Simulation summary

Within SevenNet-l3i5 (machine-learned potential), Ba2HgFeS4 [P4/mmm, no. 123] (ε_biax = +1% in the (110) plane) is found to have a volume of 30.0 Å³ per atom. Within PET-OMAD-S (machine-learned potential), half-Heusler NbCoSb [F-43m] (+2.4% biaxial strain in the (001) plane, other dimensions held) (remark: without LO-TO splitting) is found to have a highest zone-center phonon of 202 cm⁻¹. GeSi5N8 [I-4, no. 82] (ε_biax = +2.25% in the (100) plane) was studied in PBE, where its energy relative to the unstrained cell equals 10.90 meV/atom and its mean in-plane stress, positive in tension equals 7.862 GPa. Within PBEsol, Ba2Si3 [Imm2, no. 44] is found to have a density of 4.033 g/cm³, a mean distance to the nearest neighbour of 2.744 Å, a lattice constant a of 3.937 Å, a lattice constant b of 9.282 Å, a lattice constant c of 8.089 Å and a mean distance from the Si site to its first shell of neighbours of 2.350 Å. MnFePtCo [Pmmm] (+1% biaxial strain in the (100) plane) was studied in PBEsol, where its longest distance from Mn to its first shell of neighbours equals 2.612 Å. Within MACE-MPA-0 (machine-learned potential), Re3Mn3In2C2 [P-4m2, no. 115] (ε_biax = -4.5% in the (001) plane) (remark: not the ground state) is found to have a volume of 12.8 Å³ per atom. Ga3PAs2 [P3m1] was studied in mBJ, where its hole mass (harmonic mean over directions) equals 0.219 m_e. Within PBE, Tl5Cl4I [P4/mmm, no. 123] is found to have a density of 6.042 g/cm³, a mean distance to the nearest neighbour of 3.288 Å, a lattice constant a of 9.352 Å, a lattice constant c of 4.055 Å and a mean distance from the Tl site to its first shell of neighbours of 3.383 Å. CaCu5-type YCu5 (ε_biax = -0.5% in the (0001) plane) was studied in r2SCAN (remark: doubtful: the average over energy may be far from the value at the Fermi level itself, and can even change the other way), where its density of states within about 0.2 eV of the Fermi level equals 0.513 states/eV per atom. Within PBEsol, CGSe [P4/mmm, no. 123] (uniaxial [001] strain of +3%) is found to have a density of states within about 0.2 eV of the Fermi level of 0.420 states/eV per atom, a mean Fermi velocity of 7.337 10⁵ m/s and an energy relative to the unstrained cell of 6.165 meV/atom. Ga4Al4As7Sb [Pm, no. 6] was studied in r2SCAN, where its calculated band gap equals 0.80 eV. Within optB88-vdW, Ag2PbGeTe4 [Ama2, no. 40] (ε_biax = -2.4% in the (001) plane) is found to have an electron effective mass of 0.83 electron masses. Within CHGNet 0.3.0 (machine-learned potential), Lu2ScAlO6 [I4/m] (at 4 GPa) is found to have a volume of 10.8 Å³ per atom. Within PBE, MoN [P63/mmc] (-0.8% biaxial strain in the (10-10) plane) is found to have a lattice constant c of 11.31 Å, a density of 9.145 g/cm³, a mean distance to the nearest neighbour of 2.154 Å, a shortest distance from Mo to its first shell of neighbours of 2.139 Å, a longest distance from Mo to its first shell of neighbours of 2.205 Å and a strain normal to the (10-10) plane of 0.551 %. In the lab, unstrained MoN (hexagonal) shows a density of 9.18 g/cm³ (theoretical density). Within PET-OMAD-S (machine-learned potential), a 2D form of gallium monoselenide is found to have a mean in-plane Young's modulus of the sheet of 64.81 N/m. Within PET-OMAD-S (machine-learned potential), Sn3Si5 [P3m1, no. 156] is found to have an elastic constant C44 of 28.33 GPa, a Poisson's ratio (Hill average) of 0.277, a Vickers hardness (empirical estimate) of 4.996 GPa, a longitudinal speed of sound in a polycrystal of 5.099 km/s, a transverse speed of sound in a polycrystal of 2.834 km/s and an elastic Debye temperature of 321.3 K. Within LDA, Ti3AlN [Pm-3m] (at 1.5 GPa) is found to have a lowest optical phonon at the zone centre (negative if imaginary) of 121.8 cm⁻¹. α-elemental chromium was studied in PBE, where its density of states within about 0.2 eV of the Fermi level equals 0.704 states/eV per atom, its mean Fermi velocity equals 5.188 10⁵ m/s, its Drude plasma energy (mean over directions) equals 7.021 eV and its resistivity times mean free path, ρλ (mean over directions) equals 5.962 10⁻¹⁶ Ω m². SrNbO3 [P4/mbm, no. 127] was studied in PBEsol, where its density of states within about 0.2 eV of the Fermi level equals 0.245 states/eV per atom. Within MACE-MPA-0 (machine-learned potential), Sc3InO6 [R3, no. 146] (uniaxial [0001] strain of -1.2%) is found to have a volume of 12.2 Å³ per atom. NiBi2SiO6 [R3] was studied in MACE-MPA-0 (machine-learned potential), where its bulk modulus equals 121 GPa. InAlP2 [P3m1, no. 156] was studied in GW (G0W0 from LDA), where its calculated band gap equals 2.11 eV. As measured, In0.5Al0.5P (zincblende random alloy, F-43m) has a smallest direct gap of 2.6 eV (film, low-temperature optical absorption). Si11GeN16 [P1] (+2% uniaxial strain along [001]) was studied in PBEsol, where its volume equals 10.8 Å³ per atom. Within PBEsol, SnSi2O6 [C2/c, no. 15] (under biaxial strain of +1% in the (100) plane, other dimensions fixed) is found to have a static dielectric constant of 7.1. rutile germanium(IV) oxide [P42/mnm, no. 136] (+2.25% shear deformation between [100] and [001]) was studied in LDA, where its calculated band gap equals 1.27 eV. In experiments on unstrained GeO2 (rutile, P42/mnm), the band gap is 4.68 eV (10 K, optical absorption). Within SCAN, Pb3Sn2Se5 [C2/m, no. 12] is found to have a volume of 28.3 Å³ per atom. tetragonal lead(II) titanate [P4mm, no. 99] (ε_biax = -0.8% in the (110) plane) was studied in LDA (remark: doubtful), where its electron effective mass equals 0.70 electron masses. h-BN [P63/mmc] (started as P63/mmc) was studied in r2SCAN (remark: doubtful: it includes the strain energy of another functional's geometry), where its formation energy equals -1.37 eV per atom. When it is measured, the formation enthalpy is -254.4 kJ/mol (hexagonal, 298 K). Within PET-OMAD-S (machine-learned potential), L21 AlTaRu2 is found to have a formation energy of -0.71 eV per atom. orthorhombic zinc silicon nitride was studied in PBE, where its longest distance from Si to its first shell of neighbours equals 1.765 Å. Within revPBE, perovskite strontium cobaltate (ε_biax = +1% in the (001) plane) is found to have a calculated band gap of 0.00 eV. Within PBE+U, CaLaVO4 [Aem2] is found to have a volume of 13.5 Å³ per atom.